Relaxed structures from a DFT study of Se on F's site in MgF2 (P42/mnm)

They can include metastable forms and reference structures, such as a clean host or a free molecule. Learned potentials proposed many of the starting structures, and made any amorphous part.

A periodic cell (F127Mg64Se, charge +1, atomic moments summing to 1.4 μB), relaxed in r2SCAN:
192
Lattice="-9.2388 -9.2388 0 9.2388 -9.2388 0 0 -9.2388 12.1788" pbc="T T T"
F -1.388 -15.354 0.002
Mg 0.014 -13.883 0.001
Mg -4.674 -13.794 0
F -3.218 -12.457 0.001
F 1.41 -12.496 0.001
F -1.375 -10.665 0.001
F 3.232 -10.689 0.001
F -6.034 -10.61 0.001
Mg 4.567 -9.288 0
Mg -4.587 -9.242 -0.001
Mg 0.014 -9.249 0.001
Mg 7.891 -8.968 0
F 6.176 -7.951 -0.001
F 1.428 -7.859 0.001
F -3.208 -7.837 0.001
F -6.026 -6.038 0
F -1.395 -6.02 0
F 3.232 -6.017 0
Mg -4.614 -4.639 0
Mg 0.022 -4.631 0.002
F -3.246 -3.26 0.001
F 1.405 -3.212 0
F -1.46 -1.558 0.002
F 0.936 -14.815 1.521
F -3.754 -14.718 1.498
F -0.909 -12.998 1.516
F 3.702 -12.99 1.532
F -5.541 -12.925 1.532
Mg -6.939 -11.552 1.543
Mg -2.296 -11.557 1.521
Mg 2.311 -11.574 1.527
F -3.695 -10.153 1.518
F 0.928 -10.167 1.513
F 5.598 -10.129 1.495
F -5.475 -8.294 1.546
F -0.896 -8.338 1.513
F 3.749 -8.326 1.503
Mg -2.292 -6.936 1.522
Mg 2.323 -6.931 1.518
F -3.726 -5.55 1.535
F 0.929 -5.539 1.52
F -0.908 -3.753 1.531
Mg -2.382 -16.017 1.639
Mg 6.913 -11.654 1.564
Mg 2.473 -16.057 1.655
F -8.299 -10.191 1.718
F -1.148 -17.546 1.769
F -3.211 -12.462 3.038
F 1.419 -12.475 3.044
F -1.38 -10.653 3.032
F 3.252 -10.652 3.021
F 7.833 -10.668 3.047
Mg 0.014 -9.245 3.029
F 1.423 -7.852 3.025
F -3.206 -7.843 3.042
F -1.389 -6.024 3.037
F 3.235 -6.021 3.033
Mg -0.001 -18.488 3.114
F -3.301 -16.993 3.088
F 1.415 -17.041 3.051
F -1.409 -15.207 3.103
Mg 0.02 -13.853 3.068
Mg -4.643 -13.825 3.064
Mg 4.649 -13.846 3.079
F -7.815 -12.49 3.07
F 6.013 -12.466 3.078
F -5.983 -10.653 3.058
Mg -4.59 -9.257 3.061
Mg 4.633 -9.238 3.054
Mg 0.022 -4.637 3.051
F 3.264 -15.221 3.163
F 0.927 -10.153 4.54
F -0.9 -8.333 4.541
Mg 2.324 -6.935 4.547
F 0.92 -19.38 4.614
F -0.917 -17.564 4.607
F 3.713 -17.576 4.567
Mg -2.315 -16.157 4.615
Mg 2.312 -16.183 4.629
F 0.923 -14.775 4.578
F 5.557 -14.763 4.582
F -3.702 -14.746 4.565
F 8.342 -12.955 4.564
F -5.527 -12.939 4.583
F -0.889 -12.94 4.575
F 3.728 -12.932 4.579
Mg -2.294 -11.553 4.56
Mg -6.923 -11.541 4.576
Mg 2.328 -11.544 4.568
Mg 6.95 -11.55 4.591
F -3.685 -10.151 4.577
F 5.556 -10.139 4.561
F 3.707 -8.346 4.567
Mg -2.295 -6.932 4.555
F 0.922 -5.545 4.568
F -1.385 -19.879 6.105
Mg -4.607 -18.483 6.089
Mg 0.005 -18.481 6.128
F -3.219 -17.074 6.112
F 1.399 -17.084 6.122
F -6 -15.264 6.063
F -1.384 -15.255 6.109
F 3.236 -15.262 6.118
Mg -9.223 -13.857 6.082
Mg -4.609 -13.852 6.088
Mg 0.016 -13.855 6.099
Mg 4.63 -13.853 6.092
F -7.826 -12.46 6.098
F -3.206 -12.454 6.081
F 1.414 -12.457 6.083
F 6.033 -12.455 6.097
F -6.005 -10.638 6.097
F -1.385 -10.639 6.076
F 3.237 -10.638 6.083
Mg -4.611 -9.243 6.09
Mg 0.006 -9.242 6.051
F -3.222 -7.836 6.069
F 1.403 -7.847 6.057
F -1.385 -6.017 6.071
F -0.889 -22.182 7.606
Mg -2.294 -20.795 7.619
Mg 2.326 -20.783 7.613
F -3.684 -19.391 7.604
F 0.925 -19.393 7.639
F -5.522 -17.578 7.612
F -0.901 -17.572 7.639
F 3.703 -17.585 7.612
Mg -6.925 -16.185 7.55
Mg -2.293 -16.168 7.626
Mg 2.321 -16.174 7.633
Mg 6.923 -16.159 7.565
F -8.316 -14.779 7.601
F -3.681 -14.76 7.597
F 0.921 -14.781 7.614
F 5.536 -14.747 7.615
F -0.899 -12.953 7.616
F -5.511 -12.931 7.601
F 3.712 -12.938 7.597
Mg -2.291 -11.547 7.589
Mg 2.317 -11.54 7.604
F -3.685 -10.138 7.618
F 0.922 -10.139 7.565
F -0.914 -8.324 7.573
F -5.975 -15.22 9.016
Mg 0.021 -23.095 9.112
F -3.21 -21.703 9.143
F 1.418 -21.716 9.136
F -1.38 -19.895 9.148
Mg -4.588 -18.497 9.121
Mg 4.63 -18.476 9.126
F -3.205 -17.083 9.136
F -7.822 -17.043 9.127
F 5.937 -16.994 9.093
F -1.387 -15.261 9.145
F 3.235 -15.261 9.147
F 7.829 -15.209 9.077
Mg 0.021 -13.872 9.129
Mg -4.59 -13.845 9.101
Mg 4.596 -13.827 9.116
F -3.226 -12.464 9.102
F 1.423 -12.487 9.11
F -1.405 -10.668 9.133
F 3.258 -10.652 9.122
Mg 0 -9.25 9.066
F 3.248 -19.891 9.159
Mg 0.012 -18.486 9.152
F 1.42 -17.091 9.155
F 8.092 -17.547 10.41
Mg -6.765 -16.056 10.523
Mg 6.857 -16.019 10.541
F 0.942 -10.189 10.462
F 3.702 -22.228 10.647
F -5.473 -17.53 10.632
F -3.726 -14.789 10.643
F 3.697 -12.925 10.647
Mg -2.326 -11.653 10.617
Mg 2.301 -11.551 10.637
F 0.934 -24.056 10.661
F -0.908 -22.239 10.665
Mg -2.295 -20.798 10.66
Mg 2.31 -20.813 10.654
F -3.692 -19.394 10.661
F 0.927 -19.405 10.667
F 5.597 -19.368 10.684
F -0.896 -17.577 10.668
F 3.747 -17.566 10.677
Mg -2.294 -16.176 10.658
Mg 2.32 -16.17 10.662
F 0.929 -14.776 10.661
F 5.487 -14.717 10.682
F -0.908 -12.991 10.652
Se -8.118 -17.706 12.177

A periodic cell (F127Mg64Se, charge -1), relaxed in r2SCAN with forces of up to 0.11 eV/Å left:
192
Lattice="-9.2388 -9.2388 0 9.2388 -9.2388 0 0 -9.2388 12.1788" pbc="T T T"
F -1.65 -15.099 -0.001
Mg 0.107 -14.018 0
F -3.236 -12.462 -0.001
F -6.045 -10.63 -0.001
F -1.396 -10.645 -0.001
Mg -4.638 -9.227 -0.001
F -3.218 -7.838 -0.001
F -5.839 -6.031 -0.001
F -1.399 -6.044 -0.001
Mg 4.636 -4.646 -0.001
F 1.386 -3.251 -0.001
F -1.5 -1.617 0
Mg -0.236 -0.271 -0.001
Mg -2.332 -16.198 1.51
F -5.54 -12.952 1.51
F -0.902 -12.979 1.516
Mg -6.945 -11.562 1.517
Mg -2.293 -11.578 1.508
Mg 2.279 -11.582 1.536
F -8.434 -10.283 1.543
F -3.703 -10.159 1.519
F 5.506 -10.181 1.534
F 0.917 -10.133 1.522
F 3.683 -8.352 1.519
F -0.917 -8.341 1.526
Mg -2.312 -6.939 1.529
Mg 2.306 -6.936 1.516
F 0.906 -5.539 1.52
F -0.944 -3.763 1.534
F -1.267 -17.861 1.634
Mg 2.438 -16.048 1.628
F -3.757 -14.79 1.553
F 3.712 -12.959 1.554
Mg 6.881 -11.605 1.57
F -5.481 -8.308 1.556
F -3.669 -5.503 1.555
F 1.208 -14.439 1.728
Mg -0.015 -18.472 3.017
F -1.355 -15.29 3.016
Mg -4.634 -13.857 3.039
F -7.833 -12.489 3.05
F -3.228 -12.458 3.036
F -1.39 -10.655 3.041
F -6.028 -10.639 3.03
Mg -4.613 -9.246 3.049
Mg 0.002 -9.249 3.049
Mg 4.613 -9.241 3.042
F 1.386 -7.836 3.036
F 3.207 -6.023 3.043
Mg -0.004 -4.633 3.046
F 1.414 -17.072 3.133
F -3.304 -17.024 3.077
Mg 4.635 -13.85 3.077
Mg 0.004 -13.808 3.073
F 5.998 -12.466 3.094
F 1.335 -12.329 3.128
F 7.855 -10.734 3.09
F 3.23 -10.645 3.05
F -3.214 -7.841 3.062
F -1.387 -6.042 3.055
F 3.329 -15.284 3.173
Mg -2.307 -16.158 4.547
Mg 2.303 -6.939 4.549
F 0.903 -19.385 4.56
F -0.939 -17.586 4.563
F 3.716 -17.582 4.589
Mg 2.31 -16.174 4.613
F -3.693 -14.741 4.56
F 0.934 -14.739 4.595
F 5.564 -14.746 4.603
F -0.941 -12.963 4.591
F 8.315 -12.979 4.578
F -5.538 -12.943 4.555
F 3.701 -12.943 4.592
Mg -2.315 -11.55 4.553
Mg 6.933 -11.558 4.596
Mg -6.94 -11.541 4.551
Mg 2.32 -11.515 4.593
F -3.7 -10.147 4.566
F 0.927 -10.107 4.593
F 5.537 -10.146 4.569
F 3.685 -8.351 4.57
F -0.922 -8.34 4.568
Mg -2.305 -6.93 4.579
F 0.914 -5.533 4.563
F 1.389 -21.678 6.071
F -1.396 -19.887 6.108
Mg -4.608 -18.476 6.083
Mg -0.012 -18.472 6.073
F -3.224 -17.067 6.077
F 1.38 -17.067 6.11
F 6.016 -17.068 6.099
F -6.005 -15.266 6.052
F -1.38 -15.276 6.075
F 3.232 -15.266 6.125
Mg -4.622 -13.851 6.071
Mg 0.008 -13.861 6.095
Mg 4.616 -13.853 6.104
F -3.237 -12.442 6.071
F 1.392 -12.44 6.105
F 6.001 -12.443 6.104
F -6.007 -10.637 6.063
F -1.394 -10.646 6.069
F 3.234 -10.639 6.113
Mg -4.608 -9.238 6.093
Mg -0.009 -9.232 6.103
F 1.383 -7.827 6.066
F -1.38 -6.037 6.1
Mg 0.008 -4.622 6.082
F -0.942 -22.204 7.586
Mg -2.317 -20.791 7.624
Mg 2.32 -20.752 7.582
F -3.7 -19.386 7.61
F 0.926 -19.346 7.581
F -5.522 -17.582 7.588
F -0.924 -17.579 7.607
F 3.685 -17.59 7.606
Mg -6.928 -16.173 7.563
Mg -2.305 -16.167 7.596
Mg 2.302 -16.18 7.627
Mg 6.934 -16.159 7.629
F 0.913 -14.774 7.614
F -8.304 -14.739 7.582
F -3.674 -14.743 7.572
F 5.547 -14.742 7.615
F -0.924 -12.979 7.599
F -5.538 -12.941 7.583
F 3.702 -12.944 7.621
Mg -2.304 -11.557 7.58
Mg 2.3 -11.541 7.626
F -3.702 -10.146 7.608
F 0.905 -10.147 7.615
F -0.936 -8.347 7.614
F 1.333 -21.566 9.046
F -7.822 -17.072 9.043
F -5.908 -15.282 9.004
Mg 0.005 -23.046 9.104
F -3.228 -21.698 9.141
F -1.39 -19.896 9.136
F 3.229 -19.883 9.125
Mg -4.613 -18.485 9.128
Mg 0.001 -18.489 9.126
Mg 4.614 -18.48 9.134
F -3.215 -17.078 9.115
F 1.385 -17.077 9.14
F 5.936 -17.024 9.097
F -1.389 -15.279 9.122
F 3.208 -15.263 9.133
Mg -0.004 -13.871 9.13
Mg 4.606 -13.859 9.137
Mg -4.603 -13.847 9.099
F -3.24 -12.465 9.083
F 1.407 -12.489 9.127
F -1.381 -10.734 9.086
F 3.212 -10.64 9.148
F 7.885 -15.291 9.16
Mg -0.012 -9.234 9.159
F 1.21 -23.676 10.449
F 7.974 -17.863 10.542
Mg -6.8 -16.047 10.549
F 3.712 -22.197 10.622
Mg 2.279 -20.821 10.639
F 5.506 -19.419 10.643
F -0.918 -17.581 10.65
F -5.48 -17.546 10.621
Mg -2.312 -16.177 10.648
F 5.483 -14.791 10.624
F -3.669 -14.742 10.62
F -0.944 -13.001 10.644
Mg -2.357 -11.603 10.605
F 0.806 -10.284 10.635
F -0.901 -22.219 10.662
Mg -2.293 -20.818 10.669
F -3.703 -19.398 10.658
F 0.916 -19.372 10.653
F 3.683 -17.591 10.657
Mg 2.306 -16.176 10.659
Mg 6.908 -16.199 10.666
F 0.906 -14.778 10.656
F 3.7 -12.952 10.665
Mg 2.295 -11.563 10.661
Se 0.802 -25.912 12.174
F 1.372 -21.668 12.177
F 5.977 -21.719 12.177
F 3.211 -19.916 12.177
Mg -0.001 -18.486 12.177
Mg 4.595 -18.517 12.177
F 1.384 -17.073 12.177
F 5.941 -17.082 12.177
F 3.213 -15.267 12.176
Mg -0.018 -13.878 12.177
Mg -4.597 -13.844 12.177

A periodic cell (F127Mg64Se, charge +3), relaxed in r2SCAN with forces of up to 0.16 eV/Å left:
192
Lattice="-9.2388 -9.2388 0 9.2388 -9.2388 0 0 -9.2388 12.1788" pbc="T T T"
F -1.364 -15.245 0.041
Mg -4.637 -13.838 0.006
F 1.401 -12.449 0.026
F 5.925 -12.446 0.04
F 7.768 -10.683 0.001
F -6.015 -10.618 0.011
Mg 9.101 -9.356 0.003
F 1.36 -7.819 0.01
F 3.213 -6.005 0.014
Mg -0.023 -4.615 0.009
F 1.352 -3.167 0.007
Se 2.222 -16.338 1.346
F -1.011 -12.866 1.429
F -5.656 -8.333 1.441
F -0.849 -17.528 1.507
Mg -2.353 -16.178 1.51
F -3.697 -14.742 1.515
F -5.531 -12.924 1.533
Mg -6.937 -11.554 1.522
Mg -2.388 -11.465 1.495
Mg 6.893 -11.543 1.524
Mg 2.271 -11.386 1.457
F -8.308 -10.073 1.49
F -3.764 -10.055 1.529
F 0.857 -10.106 1.506
F 5.507 -10.143 1.524
F -0.971 -8.339 1.525
F 3.676 -8.343 1.509
Mg -2.315 -6.949 1.501
Mg 2.288 -6.91 1.513
F -3.751 -5.558 1.464
F 0.881 -5.506 1.532
F -0.964 -3.707 1.523
F 0.849 -14.536 1.656
F 3.514 -13.171 1.671
F -3.22 -17.088 3.032
F 1.475 -17.122 3.007
F -1.446 -15.276 3.038
Mg 2.317 -13.972 2.996
Mg -4.626 -13.852 3.039
Mg -0.421 -13.699 3.031
F -3.184 -12.452 3.046
F -7.882 -12.401 3.04
F 1.28 -12.38 3.026
F 3.196 -10.654 3.016
F -6.026 -10.597 3.026
F -1.415 -10.649 3.046
F 7.82 -10.637 3.024
Mg -0.037 -9.207 3.039
Mg 4.602 -9.214 3.032
F 1.365 -7.824 3.02
F -1.499 -5.976 3.04
F 3.223 -6.016 3.021
Mg -0.026 -4.596 3.044
Mg -0.048 -18.53 3.053
Mg 5.009 -13.982 3.134
F 6.015 -12.41 3.051
Mg -4.57 -9.291 3.14
F -3.309 -7.778 3.057
F 3.558 -15.306 3.479
F 1.053 -14.69 4.324
F 3.555 -13.012 4.375
F -0.884 -17.544 4.538
F -5.523 -12.917 4.537
F 5.512 -10.131 4.542
F 3.673 -8.345 4.549
Mg 2.29 -6.911 4.52
F 0.884 -5.513 4.538
F 0.931 -19.329 4.562
F 3.695 -17.672 4.614
Mg -2.342 -16.186 4.576
F -3.688 -14.744 4.552
F 8.282 -12.939 4.564
Mg -6.934 -11.537 4.571
Mg -2.329 -11.517 4.612
Mg 6.926 -11.507 4.59
Mg 2.31 -11.391 4.618
F -3.684 -10.142 4.619
F 0.881 -10.113 4.557
F -0.951 -8.342 4.553
Mg -2.282 -6.942 4.62
Mg 2.386 -16.297 4.727
F -0.937 -12.924 4.662
F 5.675 -14.691 4.753
F -1.334 -15.267 6.045
F -6.017 -15.239 6.016
F 1.421 -12.457 6.042
F 1.365 -7.821 6.031
F 1.374 -21.676 6.072
F -1.41 -19.859 6.083
Mg -4.614 -18.452 6.075
Mg -0.022 -18.474 6.114
F -3.219 -17.063 6.085
F 5.997 -17.074 6.109
F 1.352 -17.043 6.141
Mg -4.623 -13.832 6.066
Mg 9.227 -13.848 6.073
F -3.228 -12.428 6.11
F 5.93 -12.394 6.071
F -6.016 -10.645 6.096
F -1.397 -10.623 6.11
F 3.245 -10.64 6.117
Mg -0.029 -9.208 6.099
F -1.357 -6.057 6.125
Mg 4.634 -18.509 6.165
F 3.197 -15.239 6.153
Mg 0.001 -13.828 6.152
Mg 4.604 -13.847 6.172
Mg -6.942 -16.147 7.49
F -0.946 -22.187 7.585
Mg -2.332 -20.773 7.605
Mg 2.293 -20.786 7.604
F -3.713 -19.36 7.59
F 0.906 -19.375 7.615
F -5.559 -17.552 7.574
F -0.928 -17.557 7.618
F 3.69 -17.561 7.63
Mg 6.917 -16.162 7.638
Mg -2.306 -16.147 7.604
F -8.322 -14.746 7.598
F -3.682 -14.736 7.57
F 0.919 -14.736 7.63
F -5.54 -12.933 7.587
F -0.909 -12.926 7.635
F 3.67 -12.945 7.638
Mg -2.301 -11.526 7.638
Mg 2.289 -11.537 7.638
F 0.904 -10.136 7.6
F -0.934 -8.333 7.632
Mg 2.296 -16.159 7.693
F 5.526 -14.754 7.654
F -3.695 -10.137 7.664
F -5.989 -15.226 8.988
Mg -0.022 -23.087 9.091
F -3.245 -21.684 9.12
F 1.386 -21.713 9.135
F -1.402 -19.877 9.115
F 3.218 -19.885 9.133
Mg -4.642 -18.46 9.073
Mg -0.014 -18.475 9.135
F -7.852 -17.051 9.051
F -3.272 -17.04 9.122
F -1.412 -15.238 9.128
Mg -4.606 -13.831 9.078
F -3.237 -12.448 9.138
F 3.199 -10.615 9.142
Mg -0.004 -9.227 9.128
Mg 4.605 -18.461 9.16
F 1.374 -17.067 9.172
F 6.023 -17.071 9.172
F 7.858 -15.26 9.153
F 3.216 -15.249 9.177
Mg -0.017 -13.84 9.168
Mg 4.608 -13.849 9.17
F 1.356 -12.412 9.159
F -1.385 -10.63 9.19
Mg -6.881 -16.102 10.394
F -0.922 -22.173 10.614
Mg -2.324 -20.775 10.617
Mg 2.294 -20.777 10.621
F -3.713 -19.369 10.572
F -0.953 -17.56 10.642
Mg -2.328 -16.154 10.631
F -3.757 -14.771 10.64
F 0.919 -24.052 10.712
F 3.648 -22.247 10.667
F 0.892 -19.389 10.675
F 5.518 -19.386 10.669
F -5.622 -17.577 10.659
F 3.687 -17.564 10.676
F 8.413 -17.504 10.719
Mg 2.292 -16.154 10.686
Mg 6.935 -16.14 10.665
F 0.898 -14.744 10.675
F 5.549 -14.736 10.689
F -0.963 -12.954 10.685
F 3.684 -12.932 10.672
Mg -2.364 -11.569 10.652
Mg 2.298 -11.534 10.664
F 0.958 -10.036 10.716
F -6.053 -15.387 12.039
Mg -0.067 -23.012 12.123
Mg -4.574 -18.545 12.069
Mg -4.619 -13.859 12.141
F -3.277 -21.621 12.16
F 3.255 -19.912 12.153
F -1.458 -19.832 12.156
Mg 4.617 -18.456 12.17
Mg -0.045 -18.439 12.153
F -3.294 -17.065 12.167
F 6.046 -17.088 12.173
F -1.436 -15.262 12.175

A periodic cell (F127Mg64Se, atomic moments summing to 0.6 μB), relaxed in r2SCAN with forces of up to 0.14 eV/Å left:
192
Lattice="-9.2388 -9.2388 0 9.2388 -9.2388 0 0 -9.2388 12.1788" pbc="T T T"
F -1.344 -15.328 0.005
Mg 0.026 -13.864 0.006
F -3.222 -12.466 0.005
F 1.401 -12.45 0.003
F 7.623 -10.852 0.004
F 3.215 -10.668 0.005
F -6.081 -10.579 0.006
F -1.4 -10.645 0.005
Mg 4.597 -9.27 0.005
Mg -4.614 -9.211 0.005
Mg 0 -9.248 0.005
F -3.198 -7.839 0.005
F 1.396 -7.848 0.005
F 5.969 -7.843 0.006
F -1.42 -6.026 0.006
F 3.22 -6.024 0.004
F -5.937 -5.94 0.005
Mg -4.604 -4.609 0.004
Mg -0.02 -4.644 0.005
Mg 4.62 -4.623 0.005
F -3.266 -3.277 0.004
F 1.408 -3.273 0.006
Mg -0.336 -0.34 0.004
Mg -2.333 -16.202 1.53
F -3.7 -14.772 1.516
F -0.92 -12.969 1.521
F -5.524 -12.941 1.517
Mg -6.953 -11.573 1.529
Mg -2.312 -11.556 1.519
Mg 2.304 -11.56 1.535
F -3.722 -10.16 1.52
F 0.906 -10.158 1.529
F 5.494 -10.188 1.54
F -0.909 -8.335 1.527
F 3.697 -8.346 1.525
Mg -2.309 -6.936 1.541
Mg 2.306 -6.94 1.518
F 0.902 -5.545 1.525
F -0.938 -3.744 1.539
F -1.121 -17.752 1.559
F 1.002 -14.665 1.577
F 3.71 -12.964 1.57
Mg 6.852 -11.632 1.589
F -8.51 -10.369 1.56
F -5.409 -8.234 1.579
F -3.717 -5.533 1.569
Mg 2.501 -15.983 1.7
Mg -0.003 -18.486 3.036
F -1.374 -15.295 3.024
Mg -4.615 -13.86 3.036
F -3.219 -12.462 3.037
F -6.049 -10.613 3.024
F -1.402 -10.645 3.04
F 1.397 -7.847 3.035
F 3.223 -6.021 3.029
F -3.267 -17.066 3.064
F 1.428 -17.059 3.13
Mg -0.005 -13.853 3.064
Mg 4.646 -13.837 3.109
F -7.813 -12.508 3.065
F 6.01 -12.476 3.116
F 1.39 -12.443 3.073
F 7.803 -10.676 3.078
F 3.21 -10.648 3.058
Mg 4.606 -9.251 3.054
Mg -4.604 -9.247 3.066
Mg -0.001 -9.246 3.051
F -3.193 -7.856 3.076
F -1.397 -6.026 3.06
Mg 0 -4.632 3.053
F 3.277 -15.203 3.233
F -3.695 -14.765 4.55
Mg 2.309 -6.936 4.538
F 0.898 -19.402 4.568
F -0.916 -17.584 4.568
F 3.722 -17.567 4.592
Mg -2.306 -16.178 4.561
F 0.913 -14.765 4.591
F 5.556 -14.762 4.617
F -0.918 -12.958 4.575
F 8.33 -12.956 4.579
F -5.519 -12.938 4.55
F 3.723 -12.926 4.617
Mg -2.31 -11.555 4.556
Mg -6.93 -11.547 4.562
Mg 2.309 -11.547 4.589
Mg 6.938 -11.545 4.61
F -3.712 -10.163 4.576
F 0.907 -10.156 4.574
F 5.522 -10.159 4.579
F -0.907 -8.336 4.574
F 3.698 -8.339 4.569
Mg -2.298 -6.933 4.589
F 0.908 -5.543 4.569
Mg 2.299 -16.184 4.654
F -6.013 -15.258 6.044
F 1.396 -7.851 6.049
F -1.399 -19.879 6.119
F 3.211 -19.869 6.078
Mg -0.002 -18.485 6.092
Mg 4.621 -18.482 6.101
F -3.216 -17.086 6.084
F 1.395 -17.092 6.138
F -1.39 -15.271 6.077
F 3.223 -15.258 6.145
Mg -4.612 -13.856 6.064
Mg 0.001 -13.863 6.101
Mg 4.625 -13.858 6.124
F -7.84 -12.461 6.083
F -3.213 -12.459 6.072
F 1.398 -12.462 6.106
F 6.024 -12.461 6.116
F -1.396 -10.64 6.07
F 3.21 -10.632 6.11
Mg 0 -9.245 6.096
Mg 4.62 -9.244 6.088
F -3.214 -7.848 6.106
F -1.387 -6.031 6.11
Mg 0.002 -4.623 6.089
Mg -6.939 -16.184 7.533
F -0.919 -22.196 7.614
Mg -2.311 -20.794 7.632
Mg 2.31 -20.782 7.598
F -3.714 -19.403 7.613
F 0.905 -19.395 7.615
F -5.517 -17.568 7.598
F -0.909 -17.575 7.614
F 3.7 -17.577 7.62
Mg -2.298 -16.171 7.6
Mg 2.307 -16.177 7.65
Mg 6.934 -16.176 7.627
F -8.325 -14.763 7.598
F -3.682 -14.761 7.57
F 0.907 -14.784 7.62
F 5.543 -14.766 7.638
F -0.91 -12.956 7.61
F -5.516 -12.925 7.57
F 3.719 -12.94 7.639
Mg -2.3 -11.544 7.579
Mg 2.308 -11.549 7.627
F -3.715 -10.157 7.61
F 0.9 -10.161 7.622
F -0.915 -8.344 7.62
F -5.964 -15.204 8.959
Mg -0.006 -23.089 9.125
F 1.39 -21.681 9.113
F -1.403 -19.884 9.149
F 3.211 -19.884 9.128
Mg -4.603 -18.486 9.123
Mg -0.003 -18.484 9.137
Mg 4.608 -18.489 9.136
F -7.811 -17.056 9.059
F -3.193 -17.093 9.113
F 5.973 -17.064 9.124
F -1.398 -15.266 9.129
Mg -0.001 -13.871 9.135
Mg -4.593 -13.838 9.078
F -3.229 -12.476 9.071
F 1.425 -12.508 9.126
F -1.434 -10.675 9.11
F -3.219 -21.702 9.151
F 1.397 -17.087 9.154
F 3.223 -15.261 9.16
F 7.865 -15.294 9.165
Mg 4.623 -13.862 9.153
F 3.19 -10.614 9.166
Mg -0.002 -9.246 9.153
Mg -6.742 -15.986 10.493
F 1.001 -23.902 10.611
F 3.71 -22.202 10.617
F 5.494 -19.427 10.649
F 8.119 -17.75 10.63
F -5.41 -17.475 10.609
Mg -2.31 -16.175 10.649
F -3.717 -14.771 10.619
Mg -2.388 -11.632 10.598
F 0.73 -10.367 10.628
F -0.921 -22.208 10.669
Mg -2.312 -20.795 10.67
Mg 2.305 -20.797 10.651
F -3.723 -19.4 10.669
F 0.906 -19.396 10.659
F -0.909 -17.574 10.662
F 3.696 -17.584 10.665
Mg 2.305 -16.179 10.67
Mg 6.905 -16.201 10.66
F 0.902 -14.784 10.664
F 5.539 -14.771 10.673
F -0.938 -12.984 10.65
F 3.715 -12.941 10.672
Mg 2.286 -11.573 10.662
Se -7.929 -17.186 12.175
